First-principles data

YLaO$_{3}$ in P3m1, trigonal, at 7.5 GPa | PBEsol | lattice parameter a 3.742 angstrom | unit-cell edge length c 5.722 angstrom | ρ 6.601 g/cm3 | avg. NN distance r$_{NN}$ 2.279 angstrom | minimum first-shell distance around O 2.174 angstrom | longest O–X distance (X = first-shell neighbor) 3.023 angstrom
GaBNP in P3m1, trigonal | PBE | lattice parameter a 3.209 angstrom | unit-cell edge length c 5.394 angstrom | ρ 4.332 g/cm3 | avg. NN distance r$_{NN}$ 1.786 angstrom
ZnNa$_{2}$Br$_{4}$ in Pnma, orthorhombic, -0.75% biaxial strain in the (001) plane | r²SCAN | lattice parameter a 14.37 angstrom | unit-cell edge length b 8.390 angstrom | unit-cell edge length c 6.775 angstrom | ρ 3.504 g/cm3 | avg. NN distance r$_{NN}$ 2.557 angstrom | minimum first-shell distance around Na 2.909 angstrom [experiment: ZnNa2Br4 (Pnma): a = 14.463, b = 8.53, c = 6.766 Å (diffraction, on the paper's own axes)]
InSc$_{2}$Y$_{3}$N$_{6}$ in P3m1, trigonal | PBE | lattice parameter a 3.370 angstrom | unit-cell edge length c 16.32 angstrom | ρ 5.748 g/cm3 | avg. NN distance r$_{NN}$ 2.356 angstrom | minimum first-shell distance around Y 2.387 angstrom | longest Y–X distance (X = first-shell neighbor) 2.429 angstrom
PtRhP$_{2}$F$_{2}$ in P3m1, trigonal, at 1.5 GPa | rev-vdW-DF2 | lattice parameter a 3.343 angstrom | unit-cell edge length c 9.690 angstrom | ρ 7.046 g/cm3 | avg. NN distance r$_{NN}$ 2.289 angstrom | mean Rh-site bond distance (CN = 6) 2.277 angstrom
Ta$_{2}$O$_{5}$ in Pmmn, orthorhombic, +1.5% uniaxial strain along [001] | PBEsol | lattice parameter a 3.839 angstrom | unit-cell edge length b 12.96 angstrom | unit-cell edge length c 3.925 angstrom | ρ 7.514 g/cm3 | avg. NN distance r$_{NN}$ 1.902 angstrom | minimum first-shell distance around Ta 1.858 angstrom [experiment: unstrained Ta2O5 (α, orthorhombic (low)): density = 8.3 g/cm³]
ordered Si$_{0.5}$Ge$_{0.5}$ in R$\bar{3}$m, rhombohedral | PBE | lattice parameter a 3.961 angstrom | unit-cell edge length c 19.42 angstrom | ρ 3.801 g/cm3 | avg. NN distance r$_{NN}$ 2.416 angstrom | min. NN distance for Si 2.406 angstrom
Sr2Nb2O7 in Cmc21 | PBEsol | lattice parameter a 3.952 angstrom | unit-cell edge length b 26.87 angstrom | unit-cell edge length c 5.689 angstrom | ρ 5.201 g/cm3 | avg. NN distance r$_{NN}$ 2.013 angstrom [experiment: a = 3.933, b = 26.726, c = 5.683 Å (diffraction, on the paper's own axes), density = 5.1 g/cm³ (X-ray density)]
3R-CaSi$_{2}$ in R$\bar{3}$m, rhombohedral, +2.4% biaxial strain in the (0001) plane | PBEsol | lattice parameter a 3.901 angstrom | unit-cell edge length c 15.52 angstrom | ρ 2.344 g/cm3 | avg. NN distance r$_{NN}$ 2.654 angstrom | minimum first-shell distance around Si 2.448 angstrom | longest Si–X distance (X = first-shell neighbor) 2.448 angstrom [experiment: unstrained CaSi2 (3-layer polytype, R-3m): a = 3.825, c = 15.882 Å (powder X-ray diffraction); unstrained CaSi2 (C12, R-3m): density = 2.5 g/cm³]
bcc W | PBEsol | lattice parameter a 3.155 angstrom | ρ 19.44 g/cm3 | avg. NN distance r$_{NN}$ 2.732 angstrom [experiment: a = 3.158 Å (bcc, 293 K), density = 19.4 g/cm³ (bcc, 293 K)]
β-HfNCl, +1.5% biaxial strain in the (0001) plane | PBE+D3(BJ) | lattice parameter a 3.618 angstrom | unit-cell edge length c 27.25 angstrom | ρ 7.352 g/cm3 | avg. NN distance r$_{NN}$ 2.336 angstrom | minimum first-shell distance around Cl 2.744 angstrom | longest Cl–X distance (X = first-shell neighbor) 3.038 angstrom [experiment: unstrained HfNCl (beta (SmSI-type), R-3m): a = 3.58, c = 27.71 Å (hexagonal setting, powder XRD)]
GaSc$_{3}$B in Pm$\bar{3}$m, cubic, at 6 GPa | r²SCAN | lattice parameter a 4.521 angstrom | ρ 3.872 g/cm3 | avg. NN distance r$_{NN}$ 2.448 angstrom | mean Ga-site bond distance (CN = 12) 3.197 angstrom
ordered W$_{0.5}$Mo$_{0.5}$ in R$\bar{3}$m, rhombohedral, at 6 GPa | PBEsol | lattice parameter a 2.947 angstrom | unit-cell edge length c 12.46 angstrom | ρ 14.88 g/cm3 | avg. NN distance r$_{NN}$ 2.684 angstrom | min. NN distance for W 2.684 angstrom
MnCoP in P$\bar{6}$2m, hexagonal, started as P-62m | PBEsol | lattice parameter a 5.769 angstrom | unit-cell edge length c 3.388 angstrom | ρ 7.389 g/cm3 | avg. NN distance r$_{NN}$ 2.245 angstrom | min. NN distance for Co 2.183 angstrom
Cu$_{3}$FeMn$_{3}$O$_{8}$ in P$\bar{1}$, triclinic | PBE+U | lattice parameter a 5.652 angstrom | unit-cell edge length b 5.836 angstrom | unit-cell edge length c 6.386 angstrom
Ta5CN4 in R-3m, at 3 GPa | PBEsol | lattice parameter a 3.103 angstrom | unit-cell edge length c 37.88 angstrom | ρ 15.34 g/cm3 | avg. NN distance r$_{NN}$ 2.177 angstrom
MgZnSiO4 in C2/m, -2% uniaxial strain along [010] | r²SCAN | lattice parameter a 10.42 angstrom | unit-cell edge length b 5.825 angstrom | unit-cell edge length c 4.814 angstrom | ρ 4.133 g/cm3 | avg. NN distance r$_{NN}$ 1.765 angstrom | minimum first-shell distance around O 1.616 angstrom
TaGaSr$_{2}$O$_{6}$ in I4/m, tetragonal | PBEsol | lattice parameter a 5.549 angstrom | unit-cell edge length c 7.935 angstrom | ρ 7.093 g/cm3 | avg. NN distance r$_{NN}$ 2.106 angstrom [experiment: a = 5.577 Å (X-ray powder diffraction)]
Ni$_{3}$CoGe$_{4}$ in Pm, monoclinic, -3.6% biaxial strain in the (001) plane | PBEsol | lattice parameter a 5.125 angstrom | unit-cell edge length b 3.249 angstrom | unit-cell edge length c 6.062 angstrom | ρ 8.647 g/cm3 | avg. NN distance r$_{NN}$ 2.299 angstrom | minimum first-shell distance around Ge 2.287 angstrom
V$_{3}$La$_{2}$Na$_{2}$O$_{10}$ in I4/mmm, tetragonal | PBE+U | lattice parameter a 3.921 angstrom | unit-cell edge length c 27.56 angstrom
CuAu-ordered Ga2AsP in P-4m2, -1.5% biaxial strain in the (001) plane | PBEsol | lattice parameter a 3.864 angstrom | unit-cell edge length c 5.619 angstrom | ρ 4.857 g/cm3 | avg. NN distance r$_{NN}$ 2.374 angstrom | minimum first-shell distance around As 2.419 angstrom | longest As–X distance (X = first-shell neighbor) 2.419 angstrom
InAgPdFe in F$\bar{4}$3m, cubic, at 4 GPa | PBEsol | lattice parameter a 6.278 angstrom | ρ 10.34 g/cm3 | avg. NN distance r$_{NN}$ 2.718 angstrom | minimum first-shell distance around Ag 2.718 angstrom | longest Ag–X distance (X = first-shell neighbor) 2.718 angstrom | relative volume variation -2.670 %
ordered Mg$_{0.5}$Zn$_{0.5}$Se in R$\bar{3}$m, rhombohedral | PBEsol | lattice parameter a 3.795 angstrom | unit-cell edge length c 18.59 angstrom | ρ 5.321 g/cm3 | avg. NN distance r$_{NN}$ 2.665 angstrom
CaMnZnF6 in P-31c | PBE+U | lattice parameter a 5.450 angstrom | unit-cell edge length c 9.840 angstrom
Ni$_{5}$CuFe$_{2}$ in Pmmm, orthorhombic, +1% biaxial strain in the (001) plane | PBE | lattice parameter a 3.542 angstrom | unit-cell edge length b 3.616 angstrom | unit-cell edge length c 7.098 angstrom | ρ 8.560 g/cm3 | avg. NN distance r$_{NN}$ 2.497 angstrom | minimum first-shell distance around Cu 2.522 angstrom
BaCaMg4P4 in P2/m, +3% biaxial strain in the (100) plane | r²SCAN | lattice parameter a 7.185 angstrom | unit-cell edge length b 4.424 angstrom | unit-cell edge length c 7.679 angstrom | ρ 2.711 g/cm3 | avg. NN distance r$_{NN}$ 2.710 angstrom | minimum first-shell distance around Ba 3.222 angstrom
pyrochlore In$_{2}$Ge$_{2}$O$_{7}$, -1.2% uniaxial strain along [111] | PBE | lattice parameter a 9.855 angstrom | ρ 6.759 g/cm3 | avg. NN distance r$_{NN}$ 1.966 angstrom | minimum first-shell distance around Ge 1.893 angstrom | longest Ge–X distance (X = first-shell neighbor) 1.921 angstrom
Ba2NiSn2O7 in P1 | PBE+U | lattice parameter a 5.870 angstrom | unit-cell edge length b 8.656 angstrom | unit-cell edge length c 8.813 angstrom
V4AlC3 MAX phase in P63/mmc, +3% biaxial strain in the (0001) plane | PBE | lattice parameter a 3.013 angstrom | unit-cell edge length c 22.40 angstrom | ρ 5.029 g/cm3 | avg. NN distance r$_{NN}$ 2.152 angstrom | minimum first-shell distance around C 2.025 angstrom | longest C–X distance (X = first-shell neighbor) 2.125 angstrom [experiment: unstrained V4AlC3 (P63/mmc): a = 2.93, c = 22.74 Å, density = 5.16 g/cm³ (theoretical density from lattice parameters)]
ordered Ge$_{0.5}$Si$_{0.5}$C in P$\bar{6}$m2, hexagonal, at 2 GPa | PBE+D3(BJ) | lattice parameter a 3.165 angstrom | unit-cell edge length c 6.540 angstrom | ρ 3.650 g/cm3 | avg. NN distance r$_{NN}$ 1.828 angstrom | minimum first-shell distance around C 1.828 angstrom | longest C–X distance (X = first-shell neighbor) 1.828 angstrom
Ba2TaIrO6 in P4/mmm, +4.5% biaxial strain in the (001) plane | r²SCAN | lattice parameter a 4.294 angstrom | unit-cell edge length c 7.893 angstrom | ρ 8.488 g/cm3 | avg. NN distance r$_{NN}$ 2.196 angstrom | minimum first-shell distance around Ta 1.911 angstrom | longest Ta–X distance (X = first-shell neighbor) 2.147 angstrom
In$_{2}$CuCoLi$_{4}$ in R3m, rhombohedral | PBEsol | lattice parameter a 4.346 angstrom | unit-cell edge length c 21.50 angstrom | ρ 5.381 g/cm3 | avg. NN distance r$_{NN}$ 2.634 angstrom | minimum first-shell distance around In 2.604 angstrom | longest In–X distance (X = first-shell neighbor) 3.132 angstrom